First-principles data

PBEsol+D3(BJ) gives a freestanding sheet of ordered Sn$_{0.5}$Ge$_{0.5}$Sb$_{2}$Se$_{4}$ (remark: doubtful) a conduction band minimum below the vacuum level of 5.26 eV. HSE06@PBE gives trigonal gallium indium phosphide Ga$_{2}$InP$_{3}$ (space group P3m1) a theoretical minimum direct energy gap of 1.820 eV. optB86b-vdW gives trigonal hafnium tantalum oxide HfTa$_{2}$O$_{6}$ (space group P$\bar{3}$m1) (in the HfZr$_{2}$O$_{6}$ lattice) a DOS within ~0.2 eV of E$_{F}$ of 0.473 states/eV per atom. MACE-MPA-0 (machine-learned potential) predicts that CaGa2Si2O8 (space group P-3c1) has an elastic stiffness c44 of 32.64 GPa. MACE-MPA-0 (machine-learned potential) predicts that trigonal Pt$_{2}$Al$_{3}$ intermetallic (space group P$\bar{3}$m1) (remark: without LO-TO splitting) has a top zone-centre optical mode of 335 cm-1. GLLB-SC gives LiF (space group Fm-3m) a CBM effective mass of 0.91 m0. PET-OMat-S (machine-learned potential) predicts that tetragonal ordered Ba$_{0.5}$Sr$_{0.5}$TiO$_{3}$ (space group P4/mmm) ((110) plane strained biaxially by +3.6%) has an E(ε) − E(0) of 28.74 meV/atom and an average in-plane stress (tensile positive) of 9.398 GPa. vdW-DF-C09 predicts that tetragonal strontium lead bromide SrPbBr$_{4}$ (space group P4/nmm) has an average volume per atom of 30.0 Å³/atom. HSE06@PBE gives a sheet of PbSnCl4 a conduction band minimum below the vacuum level of 4.09 eV. Experiment gives Si (Fd-3m) a volume of 20.02 Å³/atom (300 K, diffraction). revPBE predicts that diamond cubic elemental silicon (space group Fd$\bar{3}$m) has an average volume per atom of 20.6 Å³/atom. DFT (PBE) predicts that orthorhombic germanium(II) fluoride (space group Pnma) has a ⟨d$_{NN}$⟩ of 1.951 angstrom and a unit cell dimension b of 3.504 angstrom. DFT (PBEsol) predicts that rhombohedral ordered FeGe$_{0.25}$Si$_{0.75}$ (space group R3) ((0001) plane strained biaxially by +1%) has a perpendicular strain ε$_{⊥}$ along the (0001) normal of -0.609 %. DFT (PBEsol) gives cubic perovskite rubidium magnesium trifluoride (space group Pm$\bar{3}$m) (remark: without LO-TO splitting) a top zone-centre optical mode of 406 cm-1. MS2 predicts that Ge4S2SeTe (space group Pm) (remark: doubtful) has a CBM effective mass of 0.30 m0. In the lab, unstrained MgSiAs2 (I-42d) shows an optical gap of 1.83 eV (at an unstated temperature). rSCAN predicts that rhombohedral magnesium silicon arsenide (space group R$\bar{3}$m) ((0001) plane strained biaxially by +1%) has a theoretical band gap of 0.00 eV. RPBE gives trigonal Co$_{2}$CuIn intermetallic (space group P3m1) (in the Co$_{2}$CuAl lattice) (remark: doubtful) a spin polarisation of the electronic states near the Fermi level of -53.46 %. HSE06 hybrid DFT gives cubic CuLuK$_2$I$_6$ (space group Fm$\bar{3}$m, No. 225) a theoretical band gap of 2.83 eV. DFT (PBE) gives CoNiC2 (space group P4/mmm) (lattice fixed to that of CoNiB2) a magnetic moment per atom of 0.23 μB per atom. DFT (PBEsol) predicts that Fe2CoNi (space group Pmmm) has a distance from nickel to the furthest atom in its first coordination sphere of 2.497 angstrom. Experimentally, Si3N4 (amorphous) at ambient pressure has a band gap of 5.0 eV (approximate value). HSE06@PBE gives hexagonal trisilicon tetranitride (space group P6$_{3}$/m) (at 20 GPa) a theoretical band gap of 6.03 eV. DFT-LDA gives AuSi2N3 (space group Cmc21) (-1.2% biaxial strain in the (100) plane) a theoretical band gap of 1.70 eV. DFT (PBE) gives trigonal Ga$_{2}$InAs$_{2}$Sb (space group P3m1) an average volume per atom of 27.9 Å³/atom. DFT (PBE) gives a freestanding sheet of tantalum molybdenum selenide TaMoSe$_{4}$ an E$_{form}$ of -0.73 eV/atom. MACE-MPA-0 (machine-learned potential) predicts that monoclinic AsSbSTe$_{2}$ (space group Pm) has an average volume per atom of 31.1 Å³/atom. DFT (PBEsol) gives orthorhombic ordered SrHf$_{0.5}$Ti$_{0.5}$O$_{3}$ (space group Pmm2) (uniaxial [100] strain of +1.5%) (remark: doubtful) a hole effective mass (harmonic mean over directions) of 1.317 m0. DFT-LDA gives wurtzite magnesium monoxide an energy relative to the rock-salt phase of 138.8 meV/atom. Experimentally, HgS (F-43m) has a volume of 25.05 Å³/atom (diffraction). MACE-MPA-0+D3(BJ) (machine-learned potential) predicts that β-mercury(II) sulfide has an average volume per atom of 26.1 Å³/atom. DFT (PBE) gives trigonal hafnium molybdenum nitride HfMoN$_{2}$ (space group P$\bar{3}$m1) ((0001) plane strained biaxially by -4.5%) a theoretical band gap of 0.00 eV. DFT (PBEsol) gives rhombohedral gadolinium orthogallate (space group R3c) a hole effective mass (harmonic mean over directions) of 1.971 m0 and a maximum local spin moment of 6.787 Bohr magnetons. HSE03 gives rhombohedral AlBN$_{2}$ (space group R3m) a theoretical minimum direct energy gap of 5.075 eV. rev-vdW-DF2 gives hexagonal Al$_{2}$PCl (space group P$\bar{6}$m2) an average volume per atom of 29.3 Å³/atom. PET-OMat-S (machine-learned potential) gives cubic AgCu$_{2}$Al intermetallic (space group F$\bar{4}$3m) an average volume per atom of 14.0 Å³/atom.